Computed values

cubic MgZrF$_{6}$ by DD-RSH-CAM -> calculated band gap 14.10 eV
rhombohedral Al1 Ga5 In1 Sb7 in R3m, no. 160 by PBEsol -> elastic constant C44 25.33 GPa, Poisson's ratio (Hill average) 0.263, Vickers hardness (empirical estimate) 4.244 GPa, longitudinal speed of sound in a polycrystal 4.021 km/s, transverse speed of sound in a polycrystal 2.280 km/s, elastic Debye temperature 244.4 K
Na2MgZnSb2 in P-4m2 by PBEsol -> highest zone-centre vibration of the computed cell 248.8 cm⁻¹
ZrO2 in Pca21 by AM05 -> calculated smallest direct gap 3.944 eV [expt.: ZrO2 (monoclinic, P21/c): smallest direct gap 5.3 eV (electron energy loss spectroscopy)]
monoclinic Cd1 Cu2 O8 V2 Zn1 in C2/m, no. 12, (001) biaxial strain, ε = +3% by r2SCAN -> energy relative to the unstrained cell 11.62 meV/atom, mean in-plane stress, positive in tension 5.105 GPa
monoclinic Al1 Ga1 I8 Li2 in C2, no. 5 by HSE06 -> calculated band gap 3.83 eV
MgCd4Se5 in R3m, -2.4% biaxial strain in the (0001) plane by HSE06 -> lattice constant a 4.216 Å, lattice constant c 53.91 Å, density 5.215 g/cm³, mean distance to the nearest neighbour 2.612 Å, shortest distance from Se to its first shell of neighbours 2.572 Å, longest distance from Se to its first shell of neighbours 2.650 Å
trigonal Be1 Cd2 Te3 in P3m1, no. 156, +2.4% equibiaxial strain in (0001), other strain components zero by HSE06 -> calculated band gap 1.82 eV
InAsO4 in I41/amd by SevenNet-0 (machine-learned potential) -> lowest optical phonon at the zone centre (negative if imaginary) 70.90 cm⁻¹
orthorhombic Ge1 Li1 N1 O1 in Pmmn, no. 59 by sX-LDA -> calculated band gap 2.93 eV
tetragonal Mn1 S1 in I-4m2, no. 119 by LDA -> largest spin moment on one atom 4.148 μB [expt.: Mn1 S1 (α, Fm-3m): ordered moment 5 μB (for Mn, 4.2 K)]
Sr2NCl in P63/mmc by r2SCAN -> lowest optical phonon at the zone centre (negative if imaginary) 43.10 cm⁻¹, mean lattice thermal conductivity at 300 K 4.242 W/(m K), lattice thermal conductivity across the c axis at 300 K 5.297 W/(m K), lattice thermal conductivity along the c axis at 300 K 2.134 W/(m K), mean lattice thermal conductivity at 300 K with a single isotope of each element 4.327 W/(m K)
NaCdPO4 in I-4, +3% biaxial strain in the (100) plane by PBEsol -> volume 15.9 Å³/atom [expt.: unstrained NaCdPO4 (Pna21): volume 12.71 Å³/atom (diffraction)]
rhombohedral Ga1 S1 Ti2 in R3m, no. 160 by PBEsol -> volume 15.7 Å³/atom
WGe2 in I4/mmm, +1.5% uniaxial strain along [100] by HSE06 -> calculated band gap 0.00 eV
tetragonal Ge1 Mg1 V1 in P4/nmm, no. 129 by PBEsol -> formation energy -0.28 eV/atom
hexagonal C5 V4 W1 in P-6m2, no. 187 by HISS -> calculated band gap 0.00 eV
orthorhombic S1 Sc2 Se2 in Immm, no. 71, (001) biaxial strain, ε = -1.5% by r2SCAN0 -> calculated band gap 1.99 eV
2H-Si$_{0.5}$Ge$_{0.5}$, (0001) biaxial strain, ε = +2.4% by PET-OMat-S (machine-learned potential) -> volume 22.9 Å³/atom
InGa2Bi3 in I-4m2 by PET-OMAD-S (machine-learned potential) -> volume 33.7 Å³/atom
hexagonal La1 Pt1 Sn1 in P-6m2, no. 187, (11-20) biaxial strain, ε = -2.4% by HSE06 -> density of states within about 0.2 eV of the Fermi level 0.293 states/eV per atom, mean Fermi velocity 6.495 10⁵ m/s, mean in-plane stress, positive in tension -2.558 GPa
orthorhombic B2 N1 P1 in Pmc2$_{1}$, no. 26, (001) biaxial strain, ε = +1.2% by r2SCAN -> lattice constant a 2.919 Å, lattice constant b 5.091 Å, lattice constant c 4.776 Å, density 3.116 g/cm³, mean distance to the nearest neighbour 1.712 Å, shortest distance from P to its first shell of neighbours 1.913 Å
tetragonal Mg1 N1 S1 Sc1 in P4/mmm, no. 123 by r2SCAN+D3(BJ)-ATM -> volume 14.2 Å³/atom
hexagonal P1 Ta1 in P-62m, no. 189 by PBEsol -> density of states within about 0.2 eV of the Fermi level 0.399 states/eV per atom
RaPdCl6 in R-3m by PBEsol (remark: doubtful) -> electron effective mass 0.49 m_e
orthorhombic Ba1 S3 in Cmcm, no. 63 by PET-OMAD-S (machine-learned potential) (remark: without LO-TO splitting) -> highest zone-center phonon 481 cm-1
MoNiCuAl in F-43m by r2SCAN -> density of states within about 0.2 eV of the Fermi level 0.647 states/eV per atom, mean Fermi velocity 2.398 10⁵ m/s, spin polarisation near the Fermi level 51.33 %, largest spin moment on one atom 1.123 μB
Hf2ZrGa3 in Cmmm by HSE06 -> calculated band gap 0.00 eV
tetragonal Br1 Cl5 Ge1 Tl2 in I4mm, no. 107 by r2SCAN -> formation energy -1.08 eV/atom
ScHf4Ti in Amm2 by r2SCAN -> mean distance from Hf to its 12 nearest neighbours 3.133 Å
cubic Al1 Ca2 O6 Ta1 in Fm-3m, no. 225 by HSE06 -> calculated smallest direct gap 5.209 eV
tetragonal Hf1 Ni1 Pt2 in P4/mmm, no. 123 by optB88-vdW -> volume 15.3 Å³/atom